Calculated properties

FeGa2S4, sheet, +0.75% biaxial strain in its plane by DFT-PBEsol => density of electronic states g(E) within roughly 0.2 eV on either side of the Fermi level 0.591 states/eV per atom, near-EF spin polarization -46.40 %, maximum site-projected spin moment 3.162 Bohr magnetons, strain energy 0.538 meV per atom, average in-plane stress (tensile positive) 1.097 N/m
V4Ni4SnSi3 in P-43m by DFT-PBE => a 5.587 Å, mass per unit volume 6.109 g/cm^3, average nearest-neighbor distance ⟨dNN⟩ 2.375 Å, min. V–1NN distance 2.282 Å, maximum first-shell bond length around vanadium 2.468 Å
Ti3MoSi3Ge in Pm by DFT-PBE => volume per atom 15.0 Å^3/atom
InB7P5As3 in Cm, monoclinic by PET-OMAD-S (machine-learned potential) => Voigt–Reuss–Hill shear modulus 91.80 GPa, polycrystalline Young's modulus (Hill) 222.6 GPa, Poisson's ratio νH in the Hill approximation 0.212, empirically predicted hardness HV 13.86 GPa, aggregate compressional wave velocity VP 7.642 km s⁻¹, shear sound speed (polycrystalline) 4.619 km s⁻¹
yttrium monoaluminate (YAlO3) in R-3c, rhombohedral by DFT-PBEsol => softest optical mode frequency at q = 0 (negative if unstable) 12.66 1/cm, relative permittivity εr (electronic contribution, averaged over directions) 4.278, mean long-wavelength refractive index 2.068, birefringence (ne − no) -0.048 [measured: YAlO3 (Pnma): size of the birefringence = 0.017 (single crystal, at 589 nm); YAlO3 (orthorhombic distorted perovskite (Pbnm), Pnma): electronic permittivity = 3.7 (single crystal, along c, 300 K, spectroscopic ellipsometry); YAlO3 (orthorhombic, Pnma): refractive index = 1.938 (single crystal, at 589 nm, birefringent)]
Hg3Zr in Pm-3m, cubic by DFT-PBE => C44 41.46 GPa, Poisson's ratio νH in the Hill approximation 0.359, aggregate compressional wave velocity VP 3.016 km s⁻¹, shear sound speed (polycrystalline) 1.415 km s⁻¹, Debye characteristic temperature from elastic data 169.0 K
CaSrTi2O6 in Pmm2 by DFT-PBE => Voigt–Reuss–Hill shear modulus 58.75 GPa, polycrystalline Young's modulus (Hill) 147.4 GPa, Poisson's ratio νH in the Hill approximation 0.254, aggregate compressional wave velocity VP 6.422 km s⁻¹, shear sound speed (polycrystalline) 3.686 km s⁻¹
vanadium(IV) oxide (VO2), 2D form by DFT-PBE => density of electronic states g(E) within roughly 0.2 eV on either side of the Fermi level 0.466 states/eV per atom, near-EF spin polarization -67.88 %, maximum site-projected spin moment 0.746 Bohr magnetons
TiZrSr2O6 in P4mm, tetragonal by PBE0 => computed Eg (direct) 4.632 eV
CoPdSi2 in P21, -1.5% biaxial strain in the (001) plane by DFT-PBE => computed energy band gap 0.00 eV
Sn3Co3Si in Cm, monoclinic by PET-OMat-S (machine-learned potential) (remark: without LO-TO splitting) => highest-frequency Γ mode without LO–TO splitting 345 1/cm
AlIn5As6 in P-4m2, tetragonal, P = 6 GPa by GLLB-SC => average electron effective mass 0.05 mₑ